{"compound": "HoMnO₃", "space_group": "P6₃cm, no. 185", "expt.": "optical gap 1.35 eV (powder, absorption edge)", "method": "LAK", "remark": "4f levels left out", "theoretical least direct gap [eV]": 1.15}